Al<sub>3</sub>PSb<sub>2</sub> (I-4m2, tetragonal), (110) in-plane biaxial strain of +1%, no out-of-plane cell relaxation
functional: PET-OMAD-S+D3(BJ) (machine-learned potential)
E<sub>strained</sub> − E<sub>unstrained</sub>: 2.175 meV per atom
average in-plane stress (tensile positive): 1.358 GPa

Ba<sub>2</sub>Cu<sub>2</sub>ZnO<sub>2</sub>Se<sub>2</sub> (I4/mmm, tetragonal)
functional: HSE06
theoretical band gap E<sub>g</sub>: 1.47 eV
experimental value: band gap = 2.22 eV (powder, diffuse reflectance)